Within r²SCAN+D4, ordered Fr₃SI₀.₅Br₀.₅ in P-6m2, No. 187 is found to have an electron effective mass of 0.32 m_e. Within DFT (r2SCAN), chernovite (AsO₄Y) is found to have a density of 4.792 g/cm³, a mean distance to the nearest neighbour of 1.796 Å, a lattice constant a of 7.071 Å, a lattice constant c of 6.316 Å and a mean distance from As to its 4 nearest neighbours of 1.695 Å. Experiment gives it a density of 4.85 g/cm³ (chernovite (zircon type)) and a = 7.046, c = 6.289 Å (single crystal, single-crystal X-ray diffraction). YNiLiSi2 in I-4m2 was studied in optB86b-vdW, where its volume equals 15.5 Å³/atom. Within DFT (PBEsol), Bi₂CuO₄ in P4/ncc, No. 130 (remark: not the ground state) is found to have a density of states within about 0.4 eV of the Fermi level of 0.167 states/eV per atom, a spin polarisation near the Fermi level of 46.69 % and a largest spin moment on one atom of 0.530 μB. As measured, it has an ordered moment of 0.63 μB (for Cu, very low temperature).